Calculated properties

formula; space group; functional; V/N [Å³ per atom]; expt.
C18H14Br4N2O6; P-1; r2SCAN+rVV10; 11.2; volume 11.70 Å³/atom (293 K, diffraction)
Bi1 Fr1 Po2; R-3m; r2SCAN+rVV10; 44.0; -
Ra3Am2MoO9; P-3m1; DFT-r2SCAN; 16.5; -
Co4 Cu1 Ni1 S8; F-43m; DFT-r2SCAN; 14.8; -
Al1 Mg1 Rh2; P4/mmm; DFT-r2SCAN; 13.9; -
Li3 Sn2; P21/m; DFT-r2SCAN; 19.9; -
Ni1 Pd1 Sc4; F-43m; DFT-r2SCAN; 19.3; -
RhPuF6; R-3; DFT-r2SCAN; 15.1; -
Ag2Zn3Al7; P2/m; DFT-r2SCAN; 16.7; -
As4 Pa1 U1; P4mm; DFT-r2SCAN; 22.0; -
ordered YSb0.5P0.5; R-3m; r2SCAN+rVV10; 25.9; -
TiAu3; Pmmn; DFT-r2SCAN; 16.9; -
Cu1 Ga4 Rh3; I4/mmm; DFT-r2SCAN; 13.6; -
ordered Na0.8Li0.2At; R-3m; r2SCAN+rVV10; 34.5; -
Cu4 Ge3 In1 Y2; P-4m2; DFT-r2SCAN; 17.4; -
TiW3P4; Pm; DFT-r2SCAN; 14.8; -
MgHfNiZn; F-43m; DFT-r2SCAN; 15.7; -
Ni2 Pt9 Zn1; P4/mmm; DFT-r2SCAN; 14.4; -
Pu2O2BrCl; P4mm; r2SCAN+rVV10; 19.1; -
Al4 Ta1 V2; I4/mmm; DFT-r2SCAN; 15.2; -
Ca2 Pd2 Zn15; R-3m; DFT-r2SCAN; 15.8; -
V3Co5; Cmmm; DFT-r2SCAN; 11.7; -
Cs3U2O7; Cmcm; r2SCAN+U; 19.2; -
Cs1 La1 O8 W2; C2/c; DFT-r2SCAN; 14.8; -